DFT results

When a substitutional Au impurity at the Pt site (site 1 of 2) in Ti6Pt7Al16 (space group #225) (on 1 of 7 sublattice sites) is calculated with optB86b-vdW, the average DOS within approximately ±0.4 eV of the Fermi level is 0.351 states/eV per atom.

When HfNbMn2 (space group Fm-3m) is calculated with r2SCAN, the average DOS within approximately ±0.4 eV of the Fermi level is 0.724 states/eV per atom, the electron spin polarization in an energy window around EF is -55.77 % and the maximum atom-resolved spin moment is 0.663 Bohr magnetons.

When Ag2Cu4O7F (space group #5) (well-separated dopants) is calculated with PBEsol, the average DOS within approximately ±0.4 eV of the Fermi level is 0.483 states/eV per atom and the pair interaction energy (negative = attractive) is -0.166 eV.

We ran PBEsol on a neutral Cu self-interstitial in ScCu6O8 (space group #225) (60 atoms per supercell) and found that its average DOS within approximately ±0.4 eV of the Fermi level is 0.441 states/eV per atom.

We ran HSE06 on Ni6ZnSn (space group #187) (remark: doubtful: the cells may be in different spin or electronic states, so their differences needn't come from the stated change) and found that its average DOS within approximately ±0.4 eV of the Fermi level is 0.383 states/eV per atom, its electron spin polarization in an energy window around EF is -39.25 % and its maximum atom-resolved spin moment is 0.716 Bohr magnetons.

We ran PBEsol on rutile VO2 (space group P42/mnm) and found that its average DOS within approximately ±0.4 eV of the Fermi level is 0.541 states/eV per atom, its electron spin polarization in an energy window around EF is 69.68 % and its maximum atom-resolved spin moment is 0.862 Bohr magnetons.

When Y2InN (space group #166) is calculated with OFR2, the average DOS within approximately ±0.4 eV of the Fermi level is 0.516 states/eV per atom.

When Si substituting for Al (next to 10 Al, 1 Mo and 1 Ta) in TaMoCo3Al7 (space group P1) (1 in 21) is calculated with optB88-vdW, the average DOS within approximately ±0.4 eV of the Fermi level is 0.707 states/eV per atom.

When a substitutional Ni impurity at the Au site in LaAu2Ge2 (space group #139) (on 1 of 10 sublattice sites) is calculated with HSE06, the average DOS within approximately ±0.4 eV of the Fermi level is 0.251 states/eV per atom.

We ran PBEsol on a substitutional La impurity at the Y site in YSc2Al (space group #123) (on 1 of 8 sublattice sites) and found that its average DOS within approximately ±0.4 eV of the Fermi level is 1.184 states/eV per atom.

We ran HISS on a substitutional P impurity at the N site in ZrTiN (space group #59) (on 1 of 8 sublattice sites) and found that its average DOS within approximately ±0.4 eV of the Fermi level is 0.447 states/eV per atom.

When a substitutional La impurity at the Ta site in A15 Ta3Au (on 1 of 24 sublattice sites) is calculated with LDA, the average DOS within approximately ±0.4 eV of the Fermi level is 1.024 states/eV per atom.

We ran HSE12s on ScFeGe (space group #129) and found that its average DOS within approximately ±0.4 eV of the Fermi level is 0.318 states/eV per atom, its electron spin polarization in an energy window around EF is -41.03 % and its maximum atom-resolved spin moment is 3.366 Bohr magnetons. In the lab, ScFeGe (P-62m) shows an ordered moment of 0.53 μB (for Fe, at 4 K, by neutron diffraction, on a single crystal).

We ran r²SCAN+rVV10 on a neutral Mn-on-Cr antisite defect in a sheet of CrMnSe4 (36 atoms per supercell) and found that its average DOS within approximately ±0.4 eV of the Fermi level is 0.298 states/eV per atom, its electron spin polarization in an energy window around EF is 56.68 %, its total spin moment per cell is 32.72 Bohr magnetons and its maximum atom-resolved spin moment is 3.315 Bohr magnetons.

When a neutral Pt monovacancy (next to 6 Ag and 6 Pt) in Pt3Ag2 (space group #166) (35 atoms per supercell) is calculated with optB88-vdW, the average DOS within approximately ±0.4 eV of the Fermi level is 0.836 states/eV per atom.

We ran HSE06 on a neutral Ru-on-Bi antisite (site 1 of 2) in NaRuBi2O6 (space group R3) (30-atom cell) and found that its average DOS within approximately ±0.4 eV of the Fermi level is 0.295 states/eV per atom.